Computed values

1. rock salt ytterbium monosulfide: RPBE formation energy from the elements -2.00 eV atom⁻¹; vs experiment: formation enthalpy = -97.9 kcal/mol (298 K)
2. rock salt strontia (Fm-3m): DFT-PBEsol calculated energy band gap 3.19 eV; vs experiment: band gap = 5.7 eV
3. WB₄ (tungsten tetraboride) (P6₃/mmc): HSEsol compression modulus 323 GPa; vs experiment: WB4 (hexagonal hP10, P63/mmc): bulk modulus = 262.5 GPa (single crystal, 295 K, single-crystal X-ray diffraction under pressure to 54 GPa)
4. Cd₃As₂ (cadmium arsenide) (I4₁/acd): DFT-PBE formation energy from the elements -0.11 eV atom⁻¹; vs experiment: formation enthalpy = -9.1 kcal/mol (tetragonal, 298 K)
5. TlSe-type thallium indium ditelluride: DFT-PBE formation energy from the elements -0.37 eV atom⁻¹
6. Cs₃As (caesium arsenide) (P6₃cm), structure relaxed with r2SCAN+rVV10: B3LYP calculated E_g^dir 1.06 eV
7. stibnite antimony sulfide: revPBE (remark: it relaxed far from the starting structure; the highest of several in any direction) Γ-point LO phonon wavenumber 345 cm-1
8. half-Heusler ZrCoSb: DFT-PBE unit-cell parameter a 6.097 angstrom; vs experiment: a = 6.068 Å (half-Heusler)
9. KAg₁₁V₄O₁₆ (Pbca): r2SCAN+rVV10 formation energy from the elements -1.38 eV atom⁻¹
10. antifluorite potassium telluride, structure relaxed with r2SCAN+rVV10: DD-RSH-CAM with spin-orbit coupling calculated E_g^dir 4.05 eV
11. CaTaO2N (Pmc21): r2SCAN+D4 unit-cell parameter a 7.775 angstrom, b-axis length 5.546 angstrom, cell length c 5.655 angstrom
12. DyNiSb (F-43m): HSE06+D3 (remark: 4f levels left out) calculated E_g^dir 1.64 eV
13. reedmergnerite (NaSi₃BO₈): DFT (LDA) G_iso 47.6 GPa, isotropic modulus of elasticity E 118 GPa, isotropic Poisson's ratio 0.241, elastic constant C11 219 GPa, elastic constant C12 14.2 GPa, elastic constant C13 52.3 GPa
14. RbC₈ (rubidium graphite) (Fddd): revTPSS mean atomic volume 13.4 Å³/atom
15. Th3P4-type La₃Te₄: rVV10 unit-cell parameter a 9.793 angstrom; vs experiment: a = 9.621 Å (Th3P4 type)
16. tetragonal TlInSe2 (I4/mcm): DFT-PBEsol elastic constant C33 79.1 GPa, elastic constant C44 13.1 GPa, elastic constant C66 11.9 GPa; vs experiment: C33 = 83.54 GPa (single crystal, ultrasonic pulse-echo overlap), C44 = 11.88 GPa (single crystal, ultrasonic pulse-echo overlap), C66 = 11.24 GPa (single crystal, ultrasonic pulse-echo overlap)
17. chalcopyrite-type zinc tin antimonide: RPBE mean atomic volume 33.9 Å³/atom
18. spessartine (Mn₃Al₂Si₃O₁₂): LAK calculated energy band gap 3.92 eV
19. Na3MoO4Cl (P4/nmm), on the r2SCAN structure: QSGW calculated energy band gap 8.80 eV
20. delta3-molybdenum mononitride: MS2 formation energy from the elements -0.46 eV atom⁻¹; vs experiment: MoN (phase not stated): formation enthalpy = -70 kJ/mol
21. γ-Si3N4 (Fd-3m): HSEsol Debye temperature 1346 K; vs experiment: Si3N4 (phase not stated): Debye temperature = 1150 K
22. danburite (CaSi₂B₂O₈): BLYP unit-cell parameter a 8.225 angstrom, b-axis length 7.849 angstrom, cell length c 8.911 angstrom; vs experiment: a = 8.038, b = 7.73, c = 8.752 Å (diffraction, on the paper's own axes)
23. γ′-tetrairon nitride (Pm-3m): r2SCAN+D3 unit-cell parameter a 3.779 angstrom; vs experiment: a = 3.803 Å (cubic)
24. calcite-type gallium borate, structure from r2SCAN relaxation: CAM-B3LYP calculated E_g^dir 9.62 eV